First-principles data

Calculations on the calcium zinc sulfide CaZn₃S₄ (P3m1, trigonal) with PET-OMAD-S (machine-learned potential) yield an energy of formation of -1.03 eV/atom.
With PBEsol, we obtain for BaReO3 (P63mc) (+1% biaxial strain in the (0001) plane) a lattice constant a of 5.799 Å, a lattice constant c of 5.355 Å, a density of 7.913 g/cm³, a mean distance to the nearest neighbour of 2.155 Å, a shortest distance from Re to its first shell of neighbours of 2.011 Å and a longest distance from Re to its first shell of neighbours of 2.028 Å.
With PBEsol, we obtain for the zirconium molybdenum nitride ZrMoN₂ (P3̄m1, trigonal) a density of states within about 0.2 eV of the Fermi level of 0.312 states/eV per atom and a mean Fermi velocity of 3.636 10⁵ m/s.
Calculations on an ultrathin sheet of ordered NbS₁.₅Se₀.₅ with PBEsol yield an energy of formation of -1.06 eV/atom.
With r2SCAN, we obtain for the lead hafnium tin oxide Pb₂HfSnO₆ (P4/mmm, tetragonal) (remark: doubtful: it includes the strain energy of another functional's geometry) an energy of formation of -2.25 eV/atom.
With rev-vdW-DF2, we obtain for the cadmium lead sulfide CdPb₅S₆ (Cmm2, orthorhombic) (on the lattice of CdSn5S6) (remark: doubtful: the gap is so narrow that the bands may be crossed or inverted) a theoretical band gap of 0.08 eV.
Calculations on ZnO (zinc oxide) (F4̄3m, cubic) (+2% biaxial strain in the (111) plane, other dimensions held) with RPBE yield an energy relative to the unstrained cell of 8.154 meV/atom and a mean in-plane stress, positive in tension of 5.068 GPa.
Calculations on the zinc bismuth oxide ZnBi₂O₆ (P4₂/mnm, tetragonal) with PBE yield a volume of 13.5 Å³/atom.
Calculations on the barium iron tin oxide Ba₂FeSnO₆ (Pmmm, orthorhombic) with r2SCAN (remark: doubtful: it includes the strain energy of another functional's geometry) yield an energy relative to the P4/mmm structure of -4.85 meV/atom.
With r2SCAN, we obtain for ordered SnS₀.₈Se₁.₂ (P3̄m1, trigonal) a theoretical band gap of 0.73 eV. In the lab, SnS0.8Se1.2 (alloy, P-3m1) shows an optical gap of 1.53 eV (300 K, piezoreflectance).
With AM05, we obtain for PbGe11 (P3m1) (remark: doubtful: it includes the strain energy of another functional's geometry) an energy of formation of 0.10 eV/atom.
With PBE, we obtain for ZrTaCSi (R3m) (at 4 GPa) a change in volume of -2.184 %.
Calculations on MgVPI (P4/mmm, tetragonal) with PBE (remark: doubtful) yield a density of states within about 0.4 eV of the Fermi level of 0.642 states/eV per atom.
Calculations on L12 MnPd₃ with PBEsol yield a density of 10.83 g/cm³, a mean distance to the nearest neighbour of 2.727 Å, a lattice constant a of 3.857 Å and a mean distance from the Pd site to its 12 nearest neighbours of 2.727 Å.
Calculations on Li2O (Fm-3m) (+1.6% biaxial strain in the (111) plane, other dimensions held) with GW (G0W0 from PBE) yield a theoretical band gap of 7.16 eV. Experiment gives unstrained Li2O (Fm-3m) an optical gap of 6.6 eV (optical absorption).
Calculations on the bismuth thallium telluride BiTlTe₂ (I4/mcm, tetragonal) with PET-MAD-S 1.6 (machine-learned potential) yield an energy of formation of -0.25 eV/atom.
Calculations on HfSiC2 (P63mc) with PBEsol yield an elastic constant C33 of 267.7 GPa, an elastic constant C44 of 30.37 GPa and a hole mass (harmonic mean over directions) of 0.382 m_e.
With PBE+D3(BJ), we obtain for ordered W₀.₅Mo₀.₅S₂ (P6̄m2, hexagonal) (+2.4% uniaxial strain along [0001]) a theoretical smallest direct gap of 1.563 eV. When unstrained W0.5Mo0.5S2 (alloy, P63/mmc) is measured, the smallest direct gap is 1.92 eV (80 K, reflectance).
With PBE, we obtain for the lead titanium hafnium oxide Pb₂TiHfO₆ (P4/mmm, tetragonal) (at 8 GPa) a theoretical smallest direct gap of 1.533 eV.
Calculations on the indium aluminum oxide InAlO₃ (R32, rhombohedral) (-2% biaxial strain in the (10-10) plane) with PBEsol yield a lattice constant c of 13.32 Å, a density of 6.118 g/cm³, a mean distance to the nearest neighbour of 1.945 Å, a shortest distance from In to its first shell of neighbours of 2.047 Å, a longest distance from In to its first shell of neighbours of 2.315 Å and a strain normal to the (10-10) plane of 1.769 %.
With RPBE, we obtain for BaCaFe2O6 (P4/mmm) (spins alternating (001) planes) (remark: doubtful) a density of states within about 0.2 eV of the Fermi level of 0.200 states/eV per atom.
Calculations on ordered Ge₀.₅Si₁.₅C₃ (Cm, monoclinic) with PBE yield a density of states within about 0.2 eV of the Fermi level of 0.163 states/eV per atom.
Calculations on MgCdGe2P4 (I-4) with revTPSS yield a hole mass (harmonic mean over directions) of 0.269 m_e.
Calculations on bcc iron (Im3̄m, cubic) (+2.4% uniaxial strain along [001], other dimensions held) with LAK yield a density of states within about 0.2 eV of the Fermi level of 0.613 states/eV per atom, a mean Fermi velocity of 5.111 10⁵ m/s, a spin polarisation near the Fermi level of -66.01 % and a largest spin moment on one atom of 2.701 μB. Measurements on unstrained Fe (bcc, Im-3m) find an ordered moment of 2.2 μB (for Fe, 0 K, neutron diffraction).